V2MoSe6 (space group C2/m) was studied in r2SCAN+D3(BJ), where its average volume per atom equals 20.2 Å³/atom.
MoPt$_6$Pd (space group P4/mmm) was studied in HSE, where its average volume per atom equals 15.0 Å³/atom.
SrMg$_2$CrN$_4$ (space group Pmn2$_1$) was studied in r2SCAN+rVV10, where its average volume per atom equals 13.5 Å³/atom.
perovskite KUO$_3$ was studied in r²SCAN, where its average volume per atom equals 15.9 Å³/atom.
As measured, BeH2 (Ibam) has a volume of 8.09 Å³/atom (diffraction). beryllium hydride (space group I$\bar{4}$2d) was studied in r2SCAN+rVV10, where its average volume per atom equals 7.9 Å³/atom.
Cu$_4$Al$_3$ (space group R3) was studied in DFT-LDA, where its average volume per atom equals 12.4 Å³/atom.
Within r²SCAN, CoPt2O6 (space group P-31m) is found to have an average volume per atom of 10.5 Å³/atom.
K$_5$LiSb$_2$ (space group R$\bar{3}$m) was studied in GGA-PBEsol, where its average volume per atom equals 36.9 Å³/atom.
Within GGA-PBEsol, Tl$_2$ZrSe$_3$ (space group P2$_1$/m) is found to have an average volume per atom of 27.1 Å³/atom.
Within r²SCAN, AgAuHg$_2$S$_2$ (space group P$\bar{1}$) is found to have an average volume per atom of 24.3 Å³/atom.
Within GGA-PBEsol, Nb3C2 (space group P4/mbm) is found to have an average volume per atom of 11.8 Å³/atom.
Within r²SCAN, Ga$_2$ScAlO$_6$ (space group R3) is found to have an average volume per atom of 9.9 Å³/atom.
CaPdPtGe$_2$ (space group P4/nmm) was studied in r²SCAN, where its average volume per atom equals 18.8 Å³/atom.
NbVO5 (space group P21/m) was studied in r2SCAN+D3(BJ), where its average volume per atom equals 13.0 Å³/atom.
Er$_3$GaO (space group Pm$\bar{3}$m) was studied in PET-OMat-S (machine-learned potential), where its average volume per atom equals 20.1 Å³/atom.
Sr$_2$Sb$_2$O$_2$S$_3$ (space group C2/m) was studied in GGA-PBEsol, where its average volume per atom equals 21.3 Å³/atom.
Within r²SCAN, TaMoNb4W10 (space group Amm2) is found to have an average volume per atom of 16.5 Å³/atom.
InAg (space group Pmma) was studied in DFT-LDA, where its average volume per atom equals 18.9 Å³/atom.
Within MACE-MPA-0 (machine-learned potential), Sc$_2$V$_3$O$_8$ (space group C2/m) is found to have an average volume per atom of 11.4 Å³/atom.
LaScCu₃Ni (space group P3m1, trigonal) was studied in PET-OMat-S (machine-learned potential), where its average volume per atom equals 17.9 Å³/atom.
Sc4P2SbAsO16 (space group Immm) was studied in HSE, where its average volume per atom equals 10.3 Å³/atom.
NbTi$_2$Te$_6$ (space group C2/m) was studied in rev-vdW-DF2, where its average volume per atom equals 27.3 Å³/atom.
TiTa$_8$ (space group I4/mmm) was studied in GGA-PBEsol, where its average volume per atom equals 17.5 Å³/atom.
Within SevenNet-l3i5 (machine-learned potential), SiSn (space group Pmna) is found to have an average volume per atom of 27.1 Å³/atom.